DFT results

[r2SCAN] HgZnF3 (P-31m, no. 162): magnetic moment per atom = 0.00 μB per atom
[r2SCAN] KNO2 (Imm2): magnetic moment per atom = 0.00 μB per atom
[r2SCAN+rVV10] Li2BrO2(ClO2) (Cm, no. 8) (remark: without LO-TO splitting): highest phonon wavenumber at q = 0 (without LO–TO splitting) = 873 cm-1
[r2SCAN] LiPt (P-6m2): phonon-limited electrical resistivity at 300 K in the lowest-resistivity direction = 3.25 μΩ-cm, ratio of the resistivity along the least conductive direction to that along the most conductive = 3.60, r2SCAN electron-phonon resistivity at 77 K in the Ziman approximation = 0.72 μΩ-cm, temperature coefficient of the phonon-limited resistivity at 300 K in r2SCAN = 0.362 % per K, Drude mean free time of electrons at 300 K from the r2SCAN functional = 23.0 fs, plasma energy ħω_p (r2SCAN) = 7.05 eV
[r2SCAN+rVV10 with independent particles and HSE06's gap, at 250 nm] Na4Si5O12 (Ima2, no. 46), gap: HSE06, wavelength: 250, thickness: 500: refractive index n at 250 nm (below the direct band gap) = 1.55, birefringence Δn at 250 nm for a photon energy below the direct gap = 0.010
[r2SCAN with spin-orbit coupling] TaI3F6 (P1, no. 1): spin splitting at the top of the valence band with the r2SCAN meta-GGA = 99 meV, valence-band-edge Rashba constant calculated with r²SCAN = 0.38 eV Å, r²SCAN VB-edge uniaxial spin fraction = 98 %, r²SCAN-calculated overall uniaxial share of spin polarisation at the valence band edge = 97 %, r²SCAN spin-splitting energy ΔE at the CBM = 29 meV
[r2SCAN] P4O10 (R3c): D_calc = 1.95 g/cm³, E_coh = 5.07 eV/atom [measured: density 2.3 g/cm³ (H-form), cohesive energy 4.9512 eV per atom (hexagonal, 0 K)]
[r2SCAN] DyMg5CuAg3 (R3m, no. 160): formation energy = -0.16 eV/atom
[PBE] HfTa4N3 (R-3m, no. 166): volume = 13.1 Å^3/atom
[r2SCAN] BiInO3 (R3c, no. 161): electron band mass = 1.13 m_0
[BEEF-vdW] Hf4Sn3B4 (R3m, no. 160), compare: mixture: DFT formation energy E_form (BEEF-vdW) = -0.630 eV/atom, BEEF-vdW ensemble spread in E_form = 0.133 eV/atom, spread of ΔE = E − E(competing-phase mixture) = 35 meV/atom, ensemble fraction with E < E(competing-phase mixture) = 16 %
[r2SCAN] Nb2BN (Cmcm, no. 63): formation energy = -1.06 eV/atom
[r2SCAN+D4] NbTe4I (C2/m, no. 12): magnetic moment per atom = 0.00 μB per atom
[r2SCAN] MgCu2-type ThRu2 (remark: the magnetic order is undecided): maximum atomic magnetic moment μ_max = 0.24 μ_B, Fermi-level spin polarization magnitude = 48 %
[r2SCAN] CsPbF3 (R3c, no. 161): maximum electromechanical coupling coefficient k_t² = 12.4 %, largest e33 over all crystal orientations = 0.90 C/m2, maximum e31,f = 1.08 C/m2, maximum energy harvesting figure of merit e31,f²/ε = 8.0 GPa, hydrostatic piezoelectric charge coefficient = 8.7 pC/N, algebraically smallest principal piezoelectric strain constant under a polar-axis field = -9.5 pC/N
[HSE06] Ga2Se5 (P2_1, no. 4): calculated direct gap Eg^dir = 2.10 eV
[r2SCAN+rVV10] HgCl2 (R-3m, no. 166): D_calc = 5.92 g/cm³, E_compound − E_competing phases = 26 meV/atom, E_coh = 1.94 eV/atom [measured: HgCl2 (Pnma): density 5.44 g/cm³, cohesive energy 529 kJ/mol (enthalpy of atomisation at 298.15 K)]
[r2SCAN] CsScTe3 (Cmcm, no. 63): formation energy = -1.15 eV/atom
[r2SCAN+rVV10] LaAsS (Pnma, no. 62): D_calc = 5.74 g/cm³, DOS at the Fermi level = 0.002 per eV per atom
[r2SCAN, of the electrons alone, at long wavelengths] Ra2MgF6 (P-3m1, no. 164): RI = 1.580, birefringence δ = 0.002
[r2SCAN] α-Zr2N2S: volume = 14.6 Å^3/atom [measured: volume 14.43 Å³/atom (diffraction)]
[r2SCAN] BaO (P6_3/mmc, no. 194): D_calc = 6.04 g/cm³, E_coh = 5.19 eV/atom [measured: BaO (Fm-3m): cohesive energy 5.04 eV per atom (with the zero-point motion left in, extrapolated to 0 K, from enthalpies of formation and atomisation); BaO (cubic, Fm-3m): density 5.992 g/cm³ (single crystal, 298 K)]
[r2SCAN] WSi (P213): formation energy = -0.16 eV/atom
[r2SCAN+rVV10] HCl (P6_3/mcm, no. 193): D_calc = 1.59 g/cm³, E_compound − E_competing phases = 22 meV/atom, E_coh = 2.43 eV/atom [measured: HCl (solid): density 1.503 g/cm³ (78 K)]